MgRbH2F [P4/mmm] by DFT-PBEsol => static dielectric constant κ 8.4
MoTiS4 [R3m] by rVV10 (remark: without LO-TO splitting) => highest phonon wavenumber at q = 0 (without LO–TO splitting) 423 cm^-1
InBa3O [Pm-3m] by SevenNet-0 (machine-learned potential) (remark: without LO-TO splitting) => highest phonon wavenumber at q = 0 (without LO–TO splitting) 179 cm^-1
SnPdAg [Imm2] by WC => mean density of states in a window of roughly ±0.2 eV centred on E_F 0.305 states/eV per atom, Fermi velocity averaged over the Fermi surface 10.02 10⁵ m/s, intraband plasma frequency ω_p (isotropic average) 7.027 eV, direction-averaged ρλ 10.80 10⁻¹⁶ Ω m²
Ga4As3Bi [P-43m] by GFN1-xTB (tight binding) => mean atomic volume 27.3 Å³/atom
NiWO4 [P2/c], +1.5% biaxial strain in the (010) plane, other dimensions held by DFT-PBEsol (remark: not the ground state) => highest spin magnetic moment among all atomic sites 1.545 Bohr magnetons, strain energy 5.750 meV per atom, average of the two in-plane principal stresses (tension taken as positive) 5.688 GPa; vs expt.: NiWO4 (P2/c): ordered moment 2.25 μB (for Ni, by neutron diffraction, on a single crystal)
Ru3V [Pm-3m] by MACE-MPA-0 (machine-learned potential) => Voigt–Reuss–Hill shear modulus 112.5 GPa, Hill-averaged Young's modulus 295.4 GPa, second-order elastic constant C11 361.8 GPa, second-order elastic constant C12 212.8 GPa, second-order elastic constant C44 148.4 GPa, Poisson's ratio (Hill) 0.312
InBaLiSb2 [I-4m2] by ωB97X (remark: doubtful: the run may have ended in a false, metastable or unconverged electronic or spin state) => calculated smallest valence-to-conduction band gap at the same k-point 3.720 eV
Ti2HfO [Cmmm] by DFT-PBEsol => mean density of states in a window of roughly ±0.2 eV centred on E_F 0.503 states/eV per atom, Fermi velocity averaged over the Fermi surface 3.350 10⁵ m/s, Voigt–Reuss–Hill shear modulus 100.8 GPa, Hill-averaged Young's modulus 250.6 GPa, Poisson's ratio (Hill) 0.243, longitudinal acoustic velocity (polycrystalline average) 5.900 km s⁻¹
anticotunnite Li2O, +1% uniaxial strain along [010] by HISS => calculated electronic band gap 8.50 eV; vs expt.: unstrained Li2O (Fm-3m): band gap 8.0 eV (single crystal)
CsSbCl6 [R-3], +2.4% biaxial strain in the (0001) plane, other dimensions held by HSE06+BSE => electron–hole binding energy of the lowest direct excitonic state 2.171 eV, excitation energy of the lowest-lying bright excitonic state 1.982 eV
Mg2ZrRh4In [P4/mmm] by DFT-r2SCAN => phonon resistivity ρ_ph perpendicular to c at T = 300 K 6.859 μΩ·cm, phonon-limited electrical resistivity ρ_c at 300 K 5.887 μΩ·cm, e-ph coupling constant 0.089, electronic mean free path at T = 300 K 39.12 nm